Calculated properties

[optB88-vdW] K2LiAs (R3m) (remark: doubtful: it relaxed to a cell whose proportions differ from the given one's by over 8%; without LO-TO splitting): top zone-centre optical mode = 293 cm-1
[BEEF-vdW] V2WC3 (Cm) (remark: doubtful: it includes the strain energy of another functional's geometry): formation enthalpy = -0.12 eV per atom
[PBEsol] Ag2Sr (C2/m): cell volume per atom = 24.5 Å3/atom; vs experimental value: Ag2Sr (Imma): volume = 25.57 Å³/atom (diffraction)
[r²SCAN] Ba2SnPbO6 (R3): low-frequency dielectric constant = 13.5
[HSE06] RhAu2CsCl6 (R-3), external pressure of 6 GPa: calculated lowest direct bandgap = 2.806 eV
[HSE06] GaAlSTe2 (Cc) (remark: doubtful: it includes the strain energy of another functional's geometry): alloy formation enthalpy from the Imm2 parent compounds Ga2STe2 and Al2STe2 = 1.632 meV atom⁻¹
[rev-vdW-DF2] MgB2GeN4 (I-42m), +2.4% [100] uniaxial strain, lateral dimensions fixed: calculated bandgap = 3.04 eV
[HSE06] Ru2Cu2Zn3Cd (Fmmm) (remark: without LO-TO splitting): top zone-centre optical mode = 278 cm-1
[SCAN] Sn2PtPdS8 (P-1), +3.6% (100) biaxial strain: calculated bandgap = 0.50 eV
[HSE12s] Ta2W2Mo (I4mm): calculated bandgap = 0.00 eV
[AM05] cubic ZnO2: cell volume per atom = 9.7 Å3/atom
[r²SCAN] TaHf2N2 (R3m): ab-plane electron-phonon resistivity at room temperature = 60.03 μΩ cm, e-ph resistivity at room temperature (I ∥ c) = 63.46 μΩ cm, dimensionless electron–phonon coupling λ_el-ph = 0.480, electron mean free path at room temperature = 4.713 nm
[PBEsol] SnBaLi2O4 (I-42m): cell volume per atom = 13.8 Å3/atom
[HSE06] Na2LiTlI4 (Cmmm), -0.5% biaxial strain in the (010) plane: calculated bandgap = 3.52 eV
[r²SCAN] CGe2Si5 (I-42m), +1.5% shear strain between [110] and [001]: calculated bandgap = 0.40 eV
[mBJ] Te (P3_121), +3% shear deformation between [0001] and [1-100]: calculated bandgap = 0.62 eV; vs experimental value: unstrained Te (P3221): band gap = 0.33 eV